{"formula": "cubic perovskite RbZnF3", "sg": "Pm-3m", "xc": "PBEsol", "compression modulus [GPa]": 79}
{"formula": "NaCl-type LaSe", "experiment": "bulk modulus 74 GPa (powder, synchrotron X-ray diffraction in a diamond anvil cell)", "xc": "PBEsol", "compression modulus [GPa]": 78}
{"formula": "TiNb2N3", "sg": "P-6m2, #187", "xc": "PET-OMAD-S (machine-learned potential)", "compression modulus [GPa]": 282}
{"formula": "Al2SbP", "sg": "P-4m2", "xc": "PBE", "compression modulus [GPa]": 63}
{"formula": "rock-salt TaC", "sg": "Fm-3m", "case": "at 7.5 GPa", "experiment": "TaC (Fm-3m) at ambient pressure: bulk modulus 330 GPa (298 K, isothermal)", "xc": "PET-OMAD-S (machine-learned potential)", "compression modulus [GPa]": 336}
{"formula": "face-centered cubic La", "experiment": "bulk modulus 24.8 GPa (fcc)", "xc": "r2SCAN", "compression modulus [GPa]": 22}
{"formula": "TaRuGe", "sg": "P4/nmm, #129", "xc": "r2SCAN", "compression modulus [GPa]": 191}
{"formula": "Heusler HfCu2Al", "xc": "LDA", "compression modulus [GPa]": 162}
{"formula": "Pt2Cu3", "sg": "P-3m1, #164", "xc": "PET-OMAD-S (machine-learned potential)", "compression modulus [GPa]": 167}
{"formula": "BaPbSe2", "sg": "P4/mmm, #123", "xc": "PBEsol", "compression modulus [GPa]": 45}
{"formula": "LiF", "sg": "Fm-3m", "experiment": "bulk modulus 69.58 GPa (rock salt, 295 K, adiabatic, Hill average from single-crystal constants, ultrasonic pulse)", "xc": "PBE", "compression modulus [GPa]": 67}
{"formula": "In3GaSb4", "sg": "P-43m, #215", "xc": "PBEsol", "compression modulus [GPa]": 45}
{"formula": "rock-salt MgSe", "sg": "Fm-3m, #225", "case": "under 6 GPa pressure", "experiment": "MgSe (Fm-3m): bulk modulus 62.8 GPa (powder, energy-dispersive X-ray diffraction under pressure)", "xc": "PBEsol", "compression modulus [GPa]": 89}
{"formula": "diamond cubic Si", "sg": "Fd-3m, #227", "case": "under 8 GPa pressure", "experiment": "Si (cubic diamond, Fd-3m) at ambient pressure: bulk modulus 98 GPa (298 K)", "xc": "PET-OMAD-S (machine-learned potential)", "compression modulus [GPa]": 121}
{"formula": "tetragonal GeO2", "case": "-1.5% equibiaxial strain in (001)", "experiment": "unstrained GeO2 (tetragonal, P42/mnm): bulk modulus 259 GPa", "xc": "PBEsol", "compression modulus [GPa]": 258}
{"formula": "ScGaN2", "sg": "P3m1, #156", "xc": "PBEsol", "compression modulus [GPa]": 157}
{"formula": "WMoNSi", "sg": "Pmm2, #25", "xc": "SevenNet-0 (machine-learned potential)", "compression modulus [GPa]": 263}
{"formula": "Ir2RhPt", "sg": "I4/mmm, #139", "xc": "PBEsol", "compression modulus [GPa]": 340}
{"formula": "HfTaC2", "sg": "P4/mmm, #123", "xc": "PBEsol", "compression modulus [GPa]": 297}
{"formula": "IrCu", "sg": "P4/mmm, #123", "xc": "PBEsol", "compression modulus [GPa]": 260}
{"formula": "anatase (TiO2)", "case": "under 5 GPa pressure", "experiment": "TiO2 (I41/amd): bulk modulus 178 GPa (powder, high-pressure X-ray diffraction)", "xc": "PBEsol", "compression modulus [GPa]": 205}
{"formula": "CsCl", "sg": "F-43m", "experiment": "CsCl (Pm-3m): bulk modulus 18.2 GPa (295 K, average of room-temperature measurements in Landolt-Börnstein)", "xc": "PBEsol", "compression modulus [GPa]": 10}
{"formula": "KBiS2", "sg": "R-3m", "xc": "PBEsol", "compression modulus [GPa]": 42}
{"formula": "InBP2", "sg": "R3m, #160", "xc": "PBE", "compression modulus [GPa]": 79}